Calculated properties

Formula & Symmetry & System & Method & Remark & Result & lab value \\
\hline
Bi3SbO2S4 & - & sheet & SCAN & doubtful & conduction band minimum below the vacuum level 3.54 eV & - \\
CrB-type SiSr & Cmcm & (0 0 1) facet, 4.1 Å thick film & DFT-PBE & - & near-Fermi-level density of states (DOS, window half-width ≈ 0.2 eV) 1.391 states/eV per atom & - \\
CN3Nb2Ta2 & C2/m & (0 1 0) facet, 7.5 Å thick film & DFT-PBE & - & E_vac − EF 4.13 eV & - \\
Fe2B & I4/mcm & neutral B-on-Fe antisite, 24-atom cell & DFT-r2SCAN & - & near-Fermi-level density of states (DOS, window half-width ≈ 0.4 eV) 0.476 states/eV per atom; spin polarisation near the Fermi level -41.21 %; net spin magnetic moment per cell 32.55 Bohr magnetons; largest on-site spin moment 2.379 Bohr magnetons & - \\
CoCu & P-6m2 & (11-20) facet, 6.1 Å thick film & DFT-PBEsol & - & total magnetic moment per atom 0.84 μB/atom & - \\
Sr & - & (311) slab, thickness ~8 Å, Ca replacing the outermost Sr atoms & DFT-PBEsol & - & mean nearest-neighbour (NN) spacing 3.879 Å; thickness between the outermost atoms 6.422 Å; distance from a substituent to the closest unsubstituted atom of the slab 3.625 Å & - \\
Hg3SeTe4Zn2 & R3m & - & MACE-MPA-0 (machine-learned potential) & - & B0 39 GPa & - \\
AsGa4P2Sb & Cm & (0 1 0) facet, 8.0 Å thick film & HSE06@PBE & - & E_vac − E_VBM 5.36 eV & - \\
BiSbSeTe2 & P2/m & 2D sheet, 2 layers thick & PBE+D3(BJ) & - & mean nearest-neighbour (NN) spacing 3.001 Å; thickness between the outermost atoms 17.10 Å; avg. interlayer spacing 9.907 Å & - \\
CN3Nb2W2 & Pm & Mn at the W position (next to 2 C and 4 N), site fraction 1/6 & DFT-PBE & - & near-Fermi-level density of states (DOS, window half-width ≈ 0.4 eV) 0.192 states/eV per atom; spin polarisation near the Fermi level 25.47 %; net spin magnetic moment per cell 2.486 Bohr magnetons; largest on-site spin moment 2.438 Bohr magnetons & - \\
ScSe2Tl & R-3m & (11-20) facet, 3.9 Å thick film & LAK & - & conduction band minimum below the vacuum level 3.39 eV & - \\
VSe2 & P-3m1 & sheet, 4 layers & PBE+D3(BJ) & not the ground state & cleaving energy 0.63 J/m^2 & - \\
ZnCr2O4 & I41/amd & - & DFT-PBEsol & - & largest on-site spin moment 2.698 Bohr magnetons & - \\
GeSi & Pmm2 & C at the Ge position (site 3 of 4), site fraction 1/12 & DFT-PBE & doubtful: it includes the strain energy of another functional's geometry & substitutional energy 1.62 eV & - \\
CsFeS2 & Imm2 & neutral Fe monovacancy, 32 atoms per supercell, pure elements as reference & DFT-PBE & - & E_form 3.36 eV & - \\
rhombohedral BaTiO3 & R3m & - & DFT-PBE & - & lattice parameter a 5.739 Å; c 7.081 Å; crystallographic density Dx 5.750 g/cm3; mean nearest-neighbour (NN) spacing 2.060 Å; mean separation ⟨d⟩ between barium and its 12 closest neighbors 2.879 Å & a = 5.655, c = 6.955 Å (diffraction); BaTiO3 (P4mm): density = 5.9 g/cm³ (single crystal, given as specific gravity) \\
1T-CrTe2 & P-3m1 & 2D sheet, 2 layers thick & rev-vdW-DF2 & - & E_vac − EF 5.25 eV & - \\
In3Ga5P6AsSb & Cm & - & PBE+D3 & doubtful: it includes the strain energy of another functional's geometry & In8P6AsSb–Ga8P6AsSb mixing energy (Cm endmembers as reference) 15.13 meV atom⁻¹ & - \\
LaNbO4 & I41/a & (001) surface, 8.8 Å film & DFT-r2SCAN & - & E_surf 0.81 J/m^2 & - \\
MoS6VW & Cm & - & r²SCAN+D3(BJ) & - & average volume per atom 17.5 A^3/atom & - \\
BeHg3S6Zn2 & Cm & I at the S position (site 5 of 6), x_I = 8.33% & DFT-r2SCAN & - & calculated maximum gap around the Fermi energy 0.780 eV; calculated highest occupied to lowest unoccupied eigenvalue gap 0.000 eV & - \\
MoN2Ti & P-6 & W at the Mo position (site 1 of 3), site fraction 1/9 & PET-OMAD-S (machine-learned potential) & - & substitutional energy 0.17 eV & - \\
Cd2SSeTeZn & Pmm2 & Sb at the S position (next to 2 Cd and 2 Zn), site fraction 1/4 & DFT-PBE & - & lattice parameter a 4.330 Å; lattice constant b 4.351 Å; c 18.62 Å; average of the 4 shortest interatomic distances from the doping site 2.721 Å; relative change in volume per atom 2.796 % & - \\
t-HfO2 & - & (1 0 0) facet, 5.4 Å thick film & DFT-PBE & - & mean nearest-neighbour (NN) spacing 2.084 Å; film thickness measured between the outermost atomic centers 3.826 Å; closest atom–atom distance 2.055 Å & - \\